According to HSEsol, ilmenite magnesium titanate has a calculated Eg (direct) of 5.195 eV. When it is measured, the band gap is 3.7 eV (geikielite).

At the rev-vdW-DF2 level, Ga2PBr (P-6m2, #187) shows a calculated Eg (direct) of 0.842 eV.

According to LAK, In3AsSb2 (I-4m2, #119) (+1.5% (100) biaxial strain, out-of-plane dimension fixed) (remark: doubtful: the gap is so narrow that the bands may be crossed or inverted) has a calculated Eg (direct) of 0.038 eV.

According to HSE06@PBE, w-aluminum nitride has a calculated Eg (direct) of 5.537 eV. As measured, it has a band gap of 6.2 eV (2H, 300 K).

According to LDA, stishovite (SiO2) (P42/mnm) (+6.75% shear strain between [001] and [110]) has a calculated Eg (direct) of 5.468 eV. As measured, unstrained SiO2 (P42/mnm) has an optical gap of 8.75 eV (single crystal, 290 K, optical absorption threshold).

According to r2SCAN0, Au5HgSbO6 (P-31c) (remark: doubtful: the step to a band edge, which was taken from another method's bands, may not hold here) has a calculated Eg (direct) of 0.650 eV.

According to PBE0@PBE, 3C-germanium carbide (+2% isotropic strain within the (001) plane) has a calculated Eg (direct) of 4.799 eV.

At the r2SCAN+rVV10 level, SiGe5N8 (Pm) shows a calculated Eg (direct) of 3.071 eV.

At the HSE06@PBE level, strontium sulfide (Fm-3m, #225) (at the lattice parameters of SrSe) shows a calculated Eg (direct) of 3.930 eV. As measured, unstrained SrS (NaCl structure, Fm-3m) has a smallest direct gap of 4.83 eV (2 K, at X).

At the PBEsol level, Na2LiAg2F5 (Imm2, #44) (at 6 gigapascals) shows a calculated Eg (direct) of 1.279 eV.

At the mBJ level, LuScAl2O6 (Imm2) shows a calculated Eg (direct) of 5.080 eV.

According to HSE06, ZrSiC2 (P6_3mc, #186) (+1% isotropic strain within the (0001) plane) has a calculated Eg (direct) of 1.620 eV.

According to PBEsol, MgBi2TiO6 (R-3, #148) has a calculated Eg (direct) of 2.431 eV.

At the r2SCAN level, KLaHf2Se6 (P4/mmm, #123) shows a calculated Eg (direct) of 0.919 eV.

According to HSEsol, Sc3In2N5 (R-3m, #166) has a calculated Eg (direct) of 3.047 eV.

At the HSE06 level, Cd4Se3Te (P3m1, #156) (ε_[0001] = +1.5%, uniaxial) shows a calculated Eg (direct) of 0.888 eV.